Q: What does PBE+U give for Cs2CrOF4 in Cmcm?
A: The formation energy is -2.75 eV/atom.

Q: What does r2SCAN+D3(BJ) give for AlB4N3As2 in Cm (at 1 GPa)?
A: The volume is 12.9 Å³/atom.

Q: What does r2SCAN meta-GGA give for niobia in Pbam (+0.5% uniaxial strain along [010]) (remark: doubtful)?
A: The mean electron effective mass is 1.06 m_e.
Measurements on unstrained Nb2O5 (phase not stated) find an electron mass of 3 m_e (density-of-states).

Q: What does DFT-LDA give for CdN4 in C2/m?
A: The formation energy is 0.05 eV/atom.

Task: estimate the PW91 result for an ultrathin sheet of gallium(II) telluride (+1.5% uniaxial strain in its plane, at right angles to a shortest lattice vector).
Answer: ionization energy 5.35 eV

Q: What does GGA-PBEsol give for Al7P2As5 in R3m?
A: The mean electron effective mass is 0.31 m_e.

Task: estimate the PET-MAD-S 1.6 (machine-learned potential) result for orthorhombic tin(II) fluoride.
Answer: volume 18.0 Å³/atom
Measurements on it find a volume of 18.11 Å³/atom (diffraction).

Task: estimate the WC result for Pb4SnSe5 in I4/mmm.
Answer: calculated band gap 0.00 eV

Task: estimate the PET-MAD-S 1.6 (machine-learned potential) result for ordered Ge2.5Si0.5N4 in I-4.
Answer: volume 10.9 Å³/atom

Q: What does PET-OMat-S (machine-learned potential) give for Li3AuCl4 in I4/mmm?
A: The formation energy is -1.44 eV/atom.

Task: estimate the r2SCAN meta-GGA result for L12 TaIr3 (+1.5% biaxial strain in the (001) plane) (remark: without LO-TO splitting).
Answer: highest zone-center phonon frequency 174 cm-1

Task: estimate the GGA-PBE result for D023 hafnium trialuminide in I4/mmm (+2.25% biaxial strain in the (100) plane).
Answer: density of states within about 0.2 eV of the Fermi level 0.284 states/eV per atom, energy relative to the unstrained cell 11.60 meV/atom and mean in-plane stress, positive in tension 4.621 GPa

Q: What does SevenNet-l3i5 (machine-learned potential) give for Zr4CoPt3Si4 in Pm?
A: The formation energy is -1.09 eV/atom.

Q: What does GGA-PBEsol give for ordered Ga0.75In0.25Sb in P-43m?
A: The density is 5.598 g/cm³, the mean distance to the nearest neighbour is 2.680 Å, the lattice constant a is 6.219 Å and the mean distance from the Sb site to its 4 nearest neighbours is 2.694 Å.

Task: estimate the HSE06 hybrid DFT result for Zr2WVO8 in Cmmm.
Answer: net magnetic moment 0.25 μB/atom

Task: estimate the GGA-PBE result for Al3N2P in P3m1.
Answer: volume 13.6 Å³/atom

Q: What does GGA-PBE give for lithium tantalate in Pnma?
A: The formation energy is -2.62 eV/atom.
In experiments on LiTaO3 (rhombohedral, R3c), the formation enthalpy is -1416 kJ/mol (powder, 298 K, oxide melt solution calorimetry with thermochemical cycle).

Q: What does GGA-PBE give for PtSb4 in Ccce?
A: The density of states within about 0.4 eV of the Fermi level is 0.565 states/eV per atom.

Task: estimate the PBE+D3(BJ) result for SbVS4 in P63/mmc (no spin).
Answer: volume 19.1 Å³/atom

Q: What does LAK give for ZnBi2O6 in P42/mnm (+2% biaxial strain in the (001) plane)?
A: The energy relative to the unstrained cell is 6.105 meV/atom and the mean in-plane stress, positive in tension is 3.719 GPa.

Q: What does GGA-PBE give for fluorite-type niobium dihydride in Fm-3m (remark: without LO-TO splitting)?
A: The highest zone-center phonon frequency is 1275 cm-1.

Q: What does r2SCAN meta-GGA give for ordered W0.375Mo0.625N in P-3m1 (-3% uniaxial strain along [1-100])?
A: The lattice constant a is 2.792 Å, the lattice constant c is 23.11 Å, the density is 11.94 g/cm³, the mean distance to the nearest neighbour is 2.135 Å, the shortest distance from W to its first shell of neighbours is 2.102 Å and the longest distance from W to its first shell of neighbours is 2.242 Å.

Q: What does MACE-MPA-0 (machine-learned potential) give for CdZn5S6 in R3m (+1% uniaxial strain along [0001])?
A: The volume is 21.2 Å³/atom.

Q: What does GGA-PBE give for LaScAl2O6 in P4/mmm (on the lattice of LaYAl2O6)?
A: The mean distance to the nearest neighbour is 2.033 Å and the mean distance from the Sc site to its 12 nearest neighbours is 2.637 Å.